First-principles data

Compound, Space group, Case, experiment, Method, Computed band gap [eV]
SnSiGe3, C2/m, -, -, DFT-HSE06, 0.53
rhombohedral As2Cs2HgNa2, R-3m, -, -, BLYP+D3(BJ), 0.76
monoclinic Bi3SSbSeTe4, Cm, -, -, mTASK, 1.37
tetragonal CaF4Zn, I4_1/a, -, -, PBEsol+D3(BJ), 5.31
rhombohedral MgN2Zr, R-3m, at 5 GPa, -, sX-LDA, 1.71
orthorhombic ClO2Rb, Cmcm, -1% biaxial strain in the (001) plane, -, MVS, 2.98
1T-TaSe2, P-3m1, -0.8% uniaxial strain along [11-20], "unstrained TaSe2 (2H, P63/mmc): band gap 0 eV (a metal, no gap)", r2SCAN+D3(BJ), 0.00
rhombohedral BiNa2O6Ta, R3, at 8 GPa, -, DFT-HSE06, 3.23
NaCu3TiS4, P-43m, -, -, DD-r2SCANH, 2.99
rhombohedral HgPb4Se2Te3, R3m, -, -, DFT-HSE06, 0.97
CaF2-type nickel disilicide, -, "+3.6% biaxial strain in the (111) plane, other dimensions held", -, DFT (LDA), 0.00
Cd3Hg2Te5, R3m, -, -, PBEsol0, 1.11
Cu3Au-type Ni3Sn, -, -1.5% biaxial strain in the (001) plane, "unstrained Ni3Sn (P63/mmc): band gap 0 eV (a metal, no gap)", DFT-r2SCAN, 0.00
rhombohedral CCu2Sc2, R-3m, -, -, vdW-DF-cx, 0.00
monoclinic Bi4Cl4OSSe2, Cm, "+4.5% uniaxial strain along [001], other dimensions held", -, DD-RSH-CAM, 2.46
orthorhombic BeCd2Te5Zn2, Imm2, -, -, DFT-PBEsol, 1.16
Ga2AlP2Sb, P3m1, at 3 GPa, -, HSEsol, 0.59
MgCaS2, R-3m, -, -, SOGGA11-X, 5.72
cubic Ca6S8Sn, Fm-3m, -, -, DFT-HSE06, 2.22
rhombohedral Al3CuTi2, R-3m, "+2.25% biaxial strain in the (11-20) plane, other dimensions held", -, r2SCAN+D3(BJ), 0.00
cubic CuMoNbTi, F-43m, +0.5% biaxial strain in the (001) plane, -, DFT-HSE06, 0.00
rhombohedral AgAsBa2, R3m, -, -, WC, 0.70
orthorhombic Hf3N4Sc, Cmmm, on the lattice of ScTi3N4, -, DFT-r2SCAN, 0.00
h-MgO, P63/mmc, -0.75% biaxial strain in the (11-20) plane, unstrained MgO (Fm-3m): band gap 7.8 eV (direct), DFT-r2SCAN, 4.15
orthorhombic ordered Zr3Se1.5S0.5, Amm2, -, -, r2SCAN+rVV10, 0.00
monoclinic Br2ClSi, C2/m, at 1 GPa, -, HSE06+D3, 5.44
tetragonal copper aluminum selenide, P4_2/m, -, "CuAlSe2 (chalcopyrite, I-42d): band gap 2.67 eV (298 K)", Hartree-Fock, 9.68
Ti3S3Se2Te, Cm, -, -, rVV10, 0.00
WCr2O8, P-3m1, on the lattice of WMo2O8, -, PBEsol+DMFT, 0.00
trigonal NaRbSb2Zn2, P-3m1, -, -, DFT-PBEsol, 0.58
In5N2P2As, Imm2, -, -, DFT-HSE06, 0.30
monoclinic AsCd2ClI2Mg, Pm, -, -, DFT-PBEsol, 1.00